Task: estimate the DFT (PBEsol) result for rock-salt HfN (Fm-3m).
Answer: crystal density 14.02 g cm⁻³, mean NN distance 2.251 angstrom, a 4.501 angstrom and ⟨d⟩ from the N site to its 6 NNs 2.251 angstrom
Measurements on HfN (Fm-3m) find a density of 13.9 g/cm³ (cubic) and a = 4.518 Å (fcc).

Task: estimate the DFT (PBEsol) result for cubic AgW3 (Pm-3m, no. 221).
Answer: crystal density 17.51 g cm⁻³, mean NN distance 2.807 angstrom, a 3.969 angstrom and ⟨d⟩ from the W site to its 12 NNs 2.807 angstrom

Task: estimate the DFT (PBEsol) result for trigonal ordered InP0.5As0.5 (P3m1, no. 156).
Answer: crystal density 5.203 g cm⁻³, mean NN distance 2.572 angstrom, a 4.222 angstrom, c lattice constant 6.939 angstrom and ⟨d⟩ from the In site to its 4 NNs 2.591 angstrom

Q: What does DFT (PBEsol) give for Ta2Co (I4/mcm)?
A: The crystal density is 15.48 g cm⁻³, the mean NN distance is 2.543 angstrom, the a is 6.059 angstrom, the c lattice constant is 4.920 angstrom and the ⟨d⟩ from the Co site to its 10 NNs is 2.560 angstrom.
Experiment gives it a = 6.116, c = 4.969 Å (diffraction).

Q: What does DFT (PBEsol) give for Li4I3Br (Pm-3m)?
A: The crystal density is 4.155 g cm⁻³, the mean NN distance is 2.900 angstrom, the a is 5.801 angstrom, the mean Br–neighbor distance (6 nearest neighbors) is 2.900 angstrom and the mean I–neighbor distance (6 nearest neighbors) is 2.900 angstrom.

Q: What does DFT (PBEsol) give for orthorhombic SiPt (Pmma, no. 51)?
A: The crystal density is 12.96 g cm⁻³, the mean NN distance is 2.519 angstrom, the a is 4.750 angstrom, the cell length b is 2.833 angstrom, the c lattice constant is 4.250 angstrom and the ⟨d⟩ from the Si site to its 12 NNs is 2.748 angstrom.
In the lab, SiPt (MnP type, Pnma) shows a density of 12.4 g/cm³.

Q: What does DFT (PBEsol) give for Sr3SnTe4 (Pm-3m)?
A: The crystal density is 5.268 g cm⁻³, the mean NN distance is 3.276 angstrom, the a is 6.551 angstrom, the mean Sn–neighbor distance (6 nearest neighbors) is 3.276 angstrom and the mean Sr–neighbor distance (6 nearest neighbors) is 3.276 angstrom.

Q: What does DFT (PBEsol) give for tetragonal ordered Zn0.5Cd0.5S (P-4m2, no. 115)?
A: The crystal density is 4.606 g cm⁻³, the mean NN distance is 2.380 angstrom, the mean Zn–neighbor distance (4 nearest neighbors) is 2.337 angstrom and the mean Cd–neighbor distance (4 nearest neighbors) is 2.508 angstrom.

Task: estimate the DFT (PBEsol) result for antifluorite Na2O (under uniaxial strain of -1% in the [001] direction).
Answer: crystal density 2.438 g cm⁻³, mean NN distance 2.393 angstrom, minimum distance from Na to its nearest neighbors 2.393 angstrom, longest Na–X distance (X = first-shell neighbor) 2.393 angstrom and avg. transverse strain εT 0.157 %
As measured, unstrained Na2O (Fm-3m) has a density of 2.395 g/cm³.

Task: estimate the DFT (PBEsol) result for rhombohedral ordered Sc0.5Al0.5N (R3m, no. 160).
Answer: crystal density 3.359 g cm⁻³, mean NN distance 1.948 angstrom, a 3.250 angstrom, c lattice constant 16.20 angstrom and ⟨d⟩ from the Sc site to its 4 NNs 2.058 angstrom

Task: estimate the DFT (PBEsol) result for fluorite-type Ga2Pt (Fm-3m, no. 225) ((110) in-plane biaxial strain of -1%).
Answer: crystal density 10.78 g cm⁻³, mean NN distance 2.553 angstrom, minimum distance from Pt to its nearest neighbors 2.553 angstrom, longest Pt–X distance (X = first-shell neighbor) 2.564 angstrom and out-of-plane strain normal to (110) 1.238 %

Q: What does DFT (PBEsol) give for body-centered tetragonal In?
A: The crystal density is 7.457 g cm⁻³.
Experimentally, In (I4/mmm) has a density of 7.31 g/cm³ (distorted ccp).

Q: What does DFT (PBEsol) give for rock-salt ZrN (Fm-3m, no. 225) ((001) in-plane biaxial strain of -1%)?
A: The crystal density is 7.529 g cm⁻³, the mean NN distance is 2.253 angstrom, the minimum distance from Zr to its nearest neighbors is 2.253 angstrom, the longest Zr–X distance (X = first-shell neighbor) is 2.285 angstrom and the out-of-plane strain normal to (001) is 0.405 %.
In experiments on unstrained ZrN (fcc, Fm-3m), the density is 7.32 g/cm³.

Q: What does DFT (PBEsol) give for AlB2As3 (I-4m2)?
A: The crystal density is 4.595 g cm⁻³, the mean NN distance is 2.164 angstrom, the a is 3.551 angstrom, the c lattice constant is 15.66 angstrom and the As-site bond distance averaged over the first neighbor shell is 2.120 angstrom.

Q: What does DFT (PBEsol) give for spinel Ga2MgO4 (Fd-3m, no. 227)?
A: The crystal density is 5.168 g cm⁻³, the mean NN distance is 1.981 angstrom, the a is 8.365 angstrom and the ⟨d⟩ from the Ga site to its 6 NNs is 2.003 angstrom.
In the lab, it shows a density of 5.33 g/cm³ (inverse spinel) and a = 8.28 Å (partly inverse spinel, inversion parameter 0.33).

Q: What does DFT (r2SCAN) give for L12 CdPt3 (remark: doubtful)?
A: The crystal density is 18.05 g cm⁻³.

Task: estimate the DFT (PBEsol) result for trigonal NbAlCO (P3m1, no. 156).
Answer: crystal density 4.943 g cm⁻³, mean NN distance 1.949 angstrom, a 3.184 angstrom, c lattice constant 5.661 angstrom and ⟨d⟩ from the O site to its 4 NNs 2.000 angstrom

Task: estimate the DFT (r2SCAN) result for cubic Rb2GeF6 (remark: doubtful).
Answer: crystal density 3.877 g cm⁻³ and a 8.493 angstrom

Q: What does DFT (PBEsol) give for WZ AlAs?
A: The crystal density is 3.695 g cm⁻³, the mean NN distance is 2.457 angstrom, the a is 4.007 angstrom, the c lattice constant is 6.587 angstrom and the ⟨d⟩ from the As site to its 4 NNs is 2.459 angstrom.
When AlAs (phase not stated) is measured, the density is 3760 kg/m³ (4 K).

Task: estimate the DFT (PBEsol) result for fcc Cu.
Answer: crystal density 9.372 g cm⁻³, mean NN distance 2.516 angstrom, a 3.558 angstrom and ⟨d⟩ from the Cu site to its 12 NNs 2.516 angstrom
As measured, it has a density of 8.9 g/cm³ (fcc, 298 K) and a = 3.583 Å (diffraction).

Task: estimate the DFT (PBEsol) result for cubic ordered Hf0.75Ti0.25N (Pm-3m, no. 221).
Answer: crystal density 12.16 g cm⁻³, mean NN distance 2.218 angstrom, a 4.436 angstrom, mean Ti–neighbor distance (6 nearest neighbors) 2.218 angstrom and mean Hf–neighbor distance (6 nearest neighbors) 2.218 angstrom

Task: estimate the DFT (r2SCAN) result for KTaO3 (Pm-3m) (-4.5% uniaxial strain along [001]).
Answer: crystal density 7.197 g cm⁻³, mean NN distance 2.123 angstrom, minimum distance from O to its nearest neighbors 1.908 angstrom, longest O–X distance (X = first-shell neighbor) 2.013 angstrom and avg. transverse strain εT 0.746 %
Experimentally, unstrained KTaO3 (cubic perovskite, Pm-3m) has a density of 7.022 g/cm³ (calculated from crystal structure).

Task: estimate the DFT (PBEsol) result for cubic PtCu2Ti (Fm-3m, no. 225).
Answer: crystal density 11.60 g cm⁻³, mean NN distance 2.581 angstrom, a 5.961 angstrom and ⟨d⟩ from the Pt site to its 8 NNs 2.581 angstrom

Q: What does DFT (PBEsol) give for B2 CdSc (Pm-3m, no. 221)?
A: The crystal density is 6.171 g cm⁻³, the mean NN distance is 3.019 angstrom, the a is 3.486 angstrom and the ⟨d⟩ from the Cd site to its 8 NNs is 3.019 angstrom.
In experiments on it, a = 3.513 Å (CsCl type, 298 K).

Task: estimate the DFT (PBEsol) result for TaAs2 (I4/mmm).
Answer: crystal density 11.24 g cm⁻³, mean NN distance 2.756 angstrom, a 3.393 angstrom, c lattice constant 8.491 angstrom and ⟨d⟩ from the As site to its 10 NNs 2.799 angstrom
Measurements on TaAs2 (NbAs2 type, C2/m) find a density of 10.34 g/cm³ (X-ray density, X-ray diffraction).

Q: What does DFT (PBEsol) give for tetragonal Ga2AsN (P-4m2, no. 115)?
A: The crystal density is 5.779 g cm⁻³, the mean NN distance is 2.133 angstrom, the mean As–neighbor distance (4 nearest neighbors) is 2.368 angstrom and the mean N–neighbor distance (4 nearest neighbors) is 2.055 angstrom.

Task: estimate the DFT (PBEsol) result for cubic ordered Al0.25In0.75P (P-43m, no. 215).
Answer: crystal density 4.279 g cm⁻³, mean NN distance 2.445 angstrom, a 5.771 angstrom, mean In–neighbor distance (4 nearest neighbors) 2.538 angstrom and mean Al–neighbor distance (4 nearest neighbors) 2.389 angstrom

Task: estimate the DFT (PBEsol) result for tetragonal Mo3Ag (P4/mmm, no. 123).
Answer: crystal density 10.45 g cm⁻³, mean NN distance 2.708 angstrom, a 3.263 angstrom, c lattice constant 5.909 angstrom and ⟨d⟩ from the Ag site to its 8 NNs 2.809 angstrom

Q: What does DFT (PBEsol) give for NaNbS2 (P63/mmc)?
A: The crystal density is 4.275 g cm⁻³, the mean NN distance is 2.562 angstrom, the a is 3.375 angstrom, the c lattice constant is 14.18 angstrom and the ⟨d⟩ from the S site to its 6 NNs is 2.640 angstrom.
Measurements on NaNbS2 (P63/mmc) find a = 3.366, c = 14.52 Å (diffraction).

Task: estimate the DFT (PBEsol) result for tetragonal IrAl2Nb (P4/mmm, no. 123).
Answer: crystal density 9.360 g cm⁻³, mean NN distance 2.754 angstrom, a 3.968 angstrom, c lattice constant 3.820 angstrom and ⟨d⟩ from the Al site to its 12 NNs 2.771 angstrom

Q: What does DFT (PBEsol) give for tetragonal RuTaGe (P4/nmm, no. 129)?
A: The crystal density is 12.57 g cm⁻³, the mean NN distance is 2.596 angstrom, the a is 3.853 angstrom, the c lattice constant is 6.311 angstrom and the ⟨d⟩ from the Ta site to its 9 NNs is 2.733 angstrom.

Task: estimate the DFT (PBEsol) result for hcp Sc (P63/mmc, no. 194).
Answer: crystal density 3.157 g cm⁻³, mean NN distance 3.168 angstrom, a 3.279 angstrom, c lattice constant 5.079 angstrom and ⟨d⟩ from the Sc site to its 12 NNs 3.223 angstrom
When Sc (P63/mmc) is measured, the density is 2.99 g/cm³ (hexagonal, 298 K) and a = 3.309, c = 5.268 Å (hexagonal close packed, 298 K, average of several determinations).